Simulation summary

Within PBE0, A15 V3Sn (Pm-3n) is found to have an a of 5.088 Å. As measured, it has a = 4.94 Å (powder).